First-principles data

formula, symmetry, system, method, remark, result, experimental value
GaPbBi, I4mm, -, "Meep, on r2SCAN+rVV10", -, dense-line contrast of the mask 94.1 %; mask ΔBF between two pitches 19.3 nm, -
α-MnMoO4-type CrVO4, C2/m, -, HSE, -, calculated band gap 3.66 eV, "CrVO4 (Cmcm): optical gap 2.62 eV (from a Tauc plot for direct transitions, at room temperature, by optical absorption, on a pressed polycrystalline pellet)"
(1 1 0)-oriented half-Heusler CoMnTe surface, -, -, r²SCAN, -, E_vac − EF 4.05 eV, -
Pd7 Zr1, #123, -, r²SCAN, -, compression modulus 183 GPa, -
HgBeTe2, I-42d, -, HSEsol, -, calculated band gap 1.94 eV, -
orthorhombic calcium zirconium oxide, #62, -, HSE, -, "calculated smallest direct band-gap energy Eg,dir 5.68 eV; density 4.64 g cm⁻³; decomposition energy (negative if stable) -20 meV atom⁻¹", "density 4.621 g/cm³ (perovskite type, X-ray cell volume)"
C2 N1 Tb4, #12, -, r²SCAN, -, density 8.49 g cm⁻³; decomposition energy (negative if stable) 44 meV atom⁻¹; total DOS at the Fermi energy 0.09 per eV per atom, -
K1 P3 Rb1, #69, -, r²SCAN, -, density 2.36 g cm⁻³; decomposition energy (negative if stable) -1 meV atom⁻¹; cohesive energy of the solid 2.92 eV/atom, -
(2 4 1)-oriented monoclinic Y2MoO6 surface, -, -, r²SCAN, -, surface energy 0.99 J m-2, -
B2 Bi2 O7 Sr1, #176, -, r2SCAN+rVV10, -, density 6.92 g cm⁻³; decomposition energy (negative if stable) -3 meV atom⁻¹; cohesive energy of the solid 5.60 eV/atom, -
In2 Pb1 Pt9, #123, -, r²SCAN, -, formation energy per atom -0.34 eV/atom, -
ordered Hf0.5Zr0.5N, #166, -, r²SCAN, -, resistivity ρ at 300 K 18.8 micro-ohm cm, -
CaPdIn, Pnma, -, r2SCAN+rVV10, -, net magnetic moment μ 0.00 μ_B/atom, -
Ga2 Mg2 Se3 Te2, #164, carriers: holes, "PBEsol, with HSE06's band energies", -, full-matrix-element hole mobility along the axis where it is largest 70 cm² V⁻¹ s⁻¹; basal-plane hole mobility 70 cm² V⁻¹ s⁻¹; μp ∥ c (uniaxial crystal) 17 cm² V⁻¹ s⁻¹; p-type weighted mobility μp(md*/m0)^(3/2) 22 cm² V⁻¹ s⁻¹; hole transport relaxation time τh 18 fs; abs(S) at nh = 10¹⁸ cm⁻³ (same model) 370 μV/K, -
ScNiP, Pnma, "(101) surface, no spin", r²SCAN, -, E_vac − EF 3.12 eV, -
Ga1 In1 S3, #36, -, r²SCAN, -, r2SCAN-calculated ε_inf 5.94, -
Mo2 O8 Rb1 Sc1, #164, -, r2SCAN+rVV10, -, net magnetic moment μ 0.00 μ_B/atom, -
Cd1 Cu1 F4, #140, -, HSE, -, "MFP below which phonons contribute 50% of κ_lat at 300 K (HSE06, BTE) 11.4 nm; 4ph share of the total scattering rate of heat-carrying phonons at 300 K (HSE06 phonon BTE) 12.8 %", -
Au2 O4 Sr1, #88, -, r2SCAN0, -, static dielectric constant κ 8.8, -
cubic Laves phase LaOs2, -, -, r²SCAN, -, formation energy per atom -0.03 eV/atom, -
Al1 Se3 Y1, #6, -, r²SCAN, -, G-modulus 18 GPa; tensile modulus 45 GPa, -
BaTiF6 (barium fluorotitanate), #166, -, G0W0@r2SCAN, -, onset of fast impact ionization (II) by conduction electrons in one-shot GW 12.24 eV; calculated G0W0 quasiparticle gap used in the ionisation rate calculation 8.64 eV; one-shot GW lifetime of electrons 15 eV above the bottom of the conduction band 5.32 fs, -
C1 Dy6 In2, #225, -, r²SCAN, 4f levels left out, calculated band gap 0.00 eV, -
Cl6 H6 S2 Sn1, #150, -, r2SCAN+rVV10, -, density 2.49 g cm⁻³; decomposition energy (negative if stable) -29 meV atom⁻¹; cohesive energy of the solid 2.76 eV/atom, -
Ge5Te6, P-3m1, -, r2SCAN+rVV10, -, calculated band gap 0.00 eV, -
Na1 O21 Ra3 Ta3 Ti5, #36, -, r²SCAN, -, "phonon MFP at 50% of cumulative κL at 300 K from the Boltzmann transport equation with r2SCAN 20.9 nm; Γ_4ph/Γ_total of heat-carrying phonons at 300 K (r2SCAN, BTE) 14.2 %", -
Ag5 Sc4 Tm1, #123, -, r²SCAN, 4f moments left out, net magnetic moment μ 0.00 μ_B/atom, -
Bi1 Sb1 Sr1, #11, -, r2SCAN+rVV10, -, G-modulus 20 GPa; tensile modulus 50 GPa, -
Be3 F12 K2 Mg2, #198, -, "PBEsol, harmonic", -, "lowest Γ-point optical phonon frequency (PBEsol, negative if imaginary) -20 cm-1; PBEsol wavenumber of the highest mode at q = 0 with no LO-TO correction 907 cm-1; PBEsol-calculated frequency of the lowest-lying cell-doubling phonon (negative for an unstable mode) -28 cm-1; most negative imaginary-mode wavenumber calculated with the PBEsol functional (0 if none) -28 cm-1; maximum phonon frequency (PBEsol) 916 cm-1", -
Mg2TeSe, R3m, -, DD-r2SCANH with spin-orbit coupling, -, difference between the lowest direct and fundamental band gaps (E_dir − Eg) in DD-r2SCANH 0.00 eV, -
Ag1 Ga1 S5 Zn3, #1, -, r2SCAN+rVV10, -, maximum M2 (longitudinal acoustic mode) 2.37 10⁻¹⁵ s³/kg; max. Brillouin FOM (n⁷p²/ρv) 138.2 10⁻⁹ m² s/kg; dn_avg/dP 1.78 10⁻³ per GPa; stress-optical constant C_max 20 per TPa, -
Sr2RhHfO6, P21/c, (001) surface, r²SCAN, -, surface energy 1.32 J m-2, -